Calculated properties

With DFT (PBE), we obtain for VFeP (Pnma) a shear modulus of 132.1 GPa and a Young's modulus of 336 GPa.
With r2SCAN fit to orders, mean field, we obtain for BaNi₂F₆ (Fm3̄m) (transition: Néel) a mean-field Néel temperature by the fit to orders of 444 K.
Calculations on ScAl₃C₃ (P6₃/mmc) with DFT (PBE) yield a volume of 11.7 Å³ per atom. Experimentally, it has a volume of 11.68 Å³/atom (diffraction).
Calculations on LaRh4B4 (P42/n) with DFT (r2SCAN) yield a magnetic moment of 0.00 μB per atom.
With DD-r2SCANH with spin-orbit coupling, we obtain for PbPtF₆ (R3̄) an excess of the least direct gap over the band gap by DD-r2SCANH of 0.49 eV.
Calculations on Bi₂O₃ (C2) with r2SCAN+D4 yield a volume of 16.8 Å³ per atom. As measured, Bi2O3 (P-421c) has a volume of 16.88 Å³/atom (diffraction).
With DFT (r2SCAN), we obtain for RbCrH₂O (Cmcm) a formation energy of -0.91 eV per atom.
Calculations on SrIn₂P₂ (P6₃/mmc) with DFT (PBE) yield a volume of 26.9 Å³ per atom. In experiments on SrIn2P2 (P63/mmc), the volume is 25.86 Å³/atom (90 K, diffraction).
Calculations on CeCo4B4-type ErRh₄B₄ with DFT (PBE) (remark: 4f moments left out) yield a magnetic moment of 0.00 μB per atom. In the lab, it shows a saturation moment per atom of 0.944 μB (saturation moment, printed per Er).
Calculations on RbAuO2 (Cmcm) with r2SCAN+rVV10 yield a density of 6.34 g/cm³, an energy above competing phases of -99 meV/atom and a cohesive energy of 3.48 eV/atom. Measurements on it find a density of 6.2 g/cm³ (KCuO2 type, X-ray diffraction).
Calculations on TmNiAl₂ (Cmcm) with DFT (PBE) yield a formation energy of -0.65 eV per atom.
Calculations on KAgSe (P4/nmm) with vdW-DF-cx yield a density of 4.94 g/cm³ and an energy above competing phases of 12 meV/atom. As measured, it has a density of 4.84 g/cm³ (PbFCl type, X-ray density, X-ray diffraction).
Calculations on CaCr₂P₂ (I4/mmm) with DFT (r2SCAN) yield a density of 3.95 g/cm³, an energy above competing phases of -10 meV/atom, a cohesive energy of 3.94 eV/atom and a states at Fermi level of 0.43 per eV per atom.
Calculations on LiGa (Fd3̄m) with DFT (r2SCAN) yield a formation energy of -0.36 eV per atom. Measurements on LiGa (Fd-3m) find a formation enthalpy of -69 kJ/mol, or -0.36 eV per atom (by direct reaction calorimetry).
Calculations on CaY₂Te₄ (P3̄m1) (spin-paired calculation) with r2SCAN+rVV10 yield a volume of 34.0 Å³ per atom.
With DFT (r2SCAN), we obtain for Sr₂Fe₃O₆Br (Fmm2) a largest atomic moment of 3.50 μB, a magnetisation of 0.00 T and a lead of parallel spins over the best other order of -450.9 meV per magnetic atom.
With the RPA on formation and cohesion (on PBEsol's orbitals), we obtain for YPtZn₂ (Cmcm) a formation energy by the RPA of -0.76 eV per atom.
With r2SCAN+rVV10, we obtain for Ba₃FeTe₅ (P6̄2m) a volume of 33.1 Å³ per atom.
Calculations on CsFe₂F₇ (P4/mmm) with r2SCAN+U yield a formation energy of -2.76 eV per atom.
Calculations on NaCuFe₂S₄ (P2₁/m) with DFT (r2SCAN) yield a volume of 20.8 Å³ per atom.
Calculations on CaAgP (Pnma) with hybrid DFT (HSE06) yield a theoretical band gap of 0.88 eV.
Calculations on BiPd3O4 (Fm-3m) with DFT (PBE) yield a magnetic moment of 0.00 μB per atom.
Calculations on Na₂GeN₂ (P4̄m2) with HSEsol yield a theoretical band gap of 1.62 eV.
With r2SCAN+U, we obtain for MnZrCl6 (R-3) a density of 3.00 g/cm³.
Calculations on PdAs (P63/mmc) with r2SCAN+rVV10 yield a density of 8.74 g/cm³, an energy above competing phases of 74 meV/atom, a cohesive energy of 4.05 eV/atom and a states at Fermi level of 0.42 per eV per atom.
Calculations on LiAlSiS₄ (Pc) with DFT (r2SCAN) yield a formation energy of -1.15 eV per atom.
With DFT (r2SCAN), we obtain for Cu₂BeO₃ (Cmc2₁) a density of 5.38 g/cm³, an energy above competing phases of 209 meV/atom, a cohesive energy of 4.65 eV/atom and a states at Fermi level of 0.42 per eV per atom.
With r2SCAN+rVV10, we obtain for Ca₂MnN₂ (I4/mmm) a formation energy of -0.90 eV per atom.
With r2SCAN+U, we obtain for Na₂FeO₃ (Cmc2₁) a volume of 12.1 Å³ per atom.
With DFT (PBE), we obtain for GdTa₃O₂N₄ (Amm2) a volume of 13.9 Å³ per atom.
With r2SCAN+rVV10, we obtain for Ni₃GeBiS₂ (C2/m) a formation energy of -0.31 eV per atom.
Calculations on Sm₄Fe₃TiO₁₂ (P1̄) with hybrid DFT (HSE06) yield a volume of 11.7 Å³ per atom.